Within DFT (PBE), monoclinic SmCuS$_{2}$ (P2$_{1}$/c) is found to have a volume per atom of 20 Å³/atom. Experimentally, it has a volume of 19.28 Å³/atom (diffraction). monoclinic Y$_{2}$NiCoO$_{6}$ (P2$_{1}$/c) was studied in r2SCAN+U, where its volume per atom equals 11 Å³/atom.